Computed values

Q: What does GGA-PBEsol give for BeSe (space group P42/mnm)?
A: The Hill-averaged shear modulus G_H is 35.26 GPa, the modulus of elasticity (Hill average) is 91.04 GPa, the C11 is 102.5 GPa, the C12 is 59.17 GPa and the C13 is 44.45 GPa.

Q: What does GGA-PBEsol give for In₂GeBr₂I₂ (space group C2/m)?
A: The mean atomic volume is 33.1 Å³/atom.

Task: estimate the HSE result for GeSi3C3Sn (space group R3m).
Answer: frequency of the lowest Γ-point optical mode (negative values denote imaginary frequencies) 84.49 cm⁻¹

Task: estimate the GGA-PBEsol result for SrNiP (space group P6̄m2).
Answer: C13 43.03 GPa, C33 127.9 GPa, C44 40.83 GPa, polycrystalline Poisson's ratio ν (Hill average) 0.281, longitudinal sound velocity v_l (polycrystalline) 5.366 km s⁻¹ and transverse acoustic velocity v_T in polycrystalline form 2.964 km s⁻¹

Task: estimate the GGA-PBEsol result for Ca₂ZnO₂Br₂ (space group C2/m) (remark: without LO-TO splitting).
Answer: maximum zone-center phonon frequency (no LO-TO splitting) 668 cm⁻¹

Task: estimate the MN12-SX result for Ge₃S₂Te (space group P3̄m1).
Answer: computed band-gap energy 1.22 eV

Q: What does WC give for BeZn₃Te₄ (space group I4̄2m) (biaxially strained by +1% in the (001) plane)?
A: The strain energy is 1.018 meV atom⁻¹ and the mean in-plane stress (negative in compression) is 0.731 GPa.

Task: estimate the GGA-PBEsol result for RbGaSbH (space group P3m1).
Answer: Debye temperature from elastic wave velocities 219.4 K

Task: estimate the r²SCAN result for cubic BaSi₂ (+1.5% [001] uniaxial strain, lateral dimensions fixed) (remark: without LO-TO splitting).
Answer: maximum zone-center phonon frequency (no LO-TO splitting) 342 cm⁻¹
When BaSi2 (orthorhombic, Pnma) is measured, the highest zone-centre phonon is 486 cm⁻¹ (film, Raman microscopy).

Task: estimate the PET-OMat-S+D3(BJ) (machine-learned potential) result for BeCdZnTe2Se (space group C2) (remark: without LO-TO splitting).
Answer: maximum zone-center phonon frequency (no LO-TO splitting) 476 cm⁻¹

Q: What does Tersoff (force field) give for Si7C (space group Amm2)?
A: The mean atomic volume is 17.2 Å³/atom.

Task: estimate the HSE result for FeSi-type RuSi (space group P2₁3) (biaxially strained by +1.5% in the (001) plane).
Answer: computed band-gap energy 0.65 eV
In experiments on unstrained RuSi (P213), the band gap is 0.26 eV (electrical transport).

Task: estimate the GGA-PBEsol result for RuRh (space group Pmma).
Answer: dimensionless electron–phonon coupling λ_el-ph 0.486 and electron mean free path at 300 K 5.880 nm

Q: What does GGA-PBEsol give for FeTaO₄ (space group I4̄m2) (biaxially strained by -2.4% in the (001) plane)?
A: The highest zone-center phonon frequency of the computed cell is 984.0 cm⁻¹, the strain energy is 13.41 meV atom⁻¹ and the mean in-plane stress (negative in compression) is -7.298 GPa.

Task: estimate the PET-OMat-S+D3(BJ) (machine-learned potential) result for BaMg₂N₂ (space group P3̄m1).
Answer: lattice thermal conductivity (κ_xx + κ_yy + κ_zz)/3 at 300 K 5.415 W/(m·K), lattice thermal conductivity κ_⊥ (normal to c) at 300 K 6.390 W/(m·K), c-axis lattice thermal conductivity at 300 K 3.466 W/(m·K) and κ_l,avg (300 K, no isotope scattering) 5.476 W/(m·K)

Task: estimate the GGA-PBEsol result for AgBC₄P₄ (space group P4̄3m).
Answer: electron effective mass m* 1.78 m_0